DFT results

aluminum tin selenide Al2SnSe (space group I-42d), +3% biaxial strain in the (110) plane by TM => mean atomic volume 27.4 Å^3/atom
titanium sesquioxide (Ti2O3) (space group Immm) by HSE06 => formation energy per atom -2.99 eV per atom [lab value: Ti2O3 (R-3c): formation enthalpy = -1520 kJ/mol, or -3.151 eV/atom (298 K)]
lead monoxide (PbO) (space group I4/m), +1.2% shear strain between [100] and [001] by HISS (remark: doubtful: the k-points may have missed a band edge, or a crossing of bands) => computed energy gap 2.41 eV [lab value: unstrained PbO (α, P4/nmm): band gap = 1.96 eV (direct)]
lithium strontium tin telluride Li2SrSnTe4 (space group I-42m) by PBEsol => electron band mass 0.28 m_e
Ru-Al compound RuAl2 (space group I4/mmm) by MACE-MPA-0 (machine-learned potential) => mean atomic volume 13.8 Å^3/atom
Cd2SnSiAs4 (space group I-4) by TASK => electron band mass 0.07 m_e
V-W compound VW (space group Fd-3m), on the lattice of TaW by r2SCAN => lowest optical phonon frequency at Γ (imaginary shown as negative) 144.8 cm⁻¹
L10 NbIr, -1.6% biaxial strain in the (110) plane by r2SCAN => a-axis lattice constant 2.870 Å, cell length c 3.809 Å, calculated density 15.10 g/cm^3, average nearest-neighbour interatomic distance 2.755 Å, shortest Nb nearest-neighbour distance 2.755 Å, maximum first-shell Nb–neighbour separation r_max 2.870 Å [lab value: unstrained NbIr (L1_0, P4/mmm): density = 15.2 g/cm³; unstrained NbIr (P4/mmm): a = 2.848, c = 3.859 Å (diffraction)]